DFT results

PBE+D3(BJ) predicts that hexagonal MoVS2Se2 (P-6m2, #187) (lattice fixed to that of MoReS2Se2) has a calculated electronic band gap of 0.00 eV.
DFT-LDA gives YAlN2 (I41/amd) a calculated electronic band gap of 0.99 eV.
GGA-PBE predicts that tetragonal Sn2PbSi (P-4m2, #115) has a calculated electronic band gap of 0.00 eV.
HSE06@PBE predicts that a 2D sheet of CdS has a calculated electronic band gap of 1.61 eV.
GW (G0W0 from PBE) gives MgZnO2 (P3m1) a calculated electronic band gap of 3.41 eV. Experiment gives MgZnO2 (alloy, P63mc) a band gap of 4.5 eV (film).
HSEsol predicts that triclinic SbAsTa2O8 (P1, #1) has a calculated electronic band gap of 3.42 eV.
PBE0@PBE predicts that HfZrO4 (P21) has a calculated electronic band gap of 6.42 eV.
GGA-PBEsol predicts that Nb5C6 (P63/mcm) (+1.8% shear strain between [11-20] and [0001]) has a calculated electronic band gap of 0.00 eV.
DFT-LDA predicts that trigonal CoPt2Ni (P3m1, #156) (-3% equibiaxial strain in (0001)) has a calculated electronic band gap of 0.00 eV.
DFT-LDA gives gamma-Si3N4 (at a pressure of 6 GPa) a calculated electronic band gap of 3.34 eV. As measured, Si3N4 (cubic spinel, Fd-3m) at ambient pressure has a band gap of 4.8 eV (powder, soft X-ray absorption and emission spectroscopy).
r²SCAN predicts that cubic GaSc3N4 (P-43m, #215) has a calculated electronic band gap of 2.42 eV.
GGA-PBE predicts that monoclinic HfWO4 (Pc, #7) (+1% equibiaxial strain in (001)) has a calculated electronic band gap of 0.00 eV.
mBJ gives tetragonal SrAl2ZrO6 (I-42m, #121) (at a pressure of 5 GPa) a calculated electronic band gap of 3.90 eV.
DFT-LDA gives trigonal NbMoCN (P3m1, #156) a calculated electronic band gap of 0.00 eV.
PBE0@PBE predicts that monoclinic InGaAl2P4 (Pm, #6) has a calculated electronic band gap of 2.67 eV.
PBE+D3(BJ) predicts that trigonal Ga2CS (P3m1, #156) (lattice fixed to that of Al2CS) has a calculated electronic band gap of 1.18 eV.
WC gives cubic GdRu2 (Fd-3m, #227) (-1.2% equibiaxial strain in (001)) a calculated electronic band gap of 0.00 eV.
GW (G0W0 from PBE) predicts that NaGaSe2 (I4/mcm) has a calculated electronic band gap of 2.71 eV.
DFT-LDA gives rhombohedral Y3GaN4 (R-3m, #166) a calculated electronic band gap of 0.64 eV.
PBE0 gives MnCd4S5 (P3m1) a calculated electronic band gap of 2.39 eV.
r²SCAN predicts that orthorhombic Hf2MoRu3Si3 (Amm2, #38) has a calculated electronic band gap of 0.00 eV.
PBE0 predicts that Li2BiVO6 (R3) (on the lattice of Li2BiNbO6) has a calculated electronic band gap of 2.90 eV.
GW (G0W0 from PBE) predicts that Na3CaYSe4 (P-43m) has a calculated electronic band gap of 3.94 eV.
r²SCAN predicts that tetragonal Pb2NiN2 (I4/mmm, #139) (at a pressure of 12 GPa) has a calculated electronic band gap of 0.00 eV.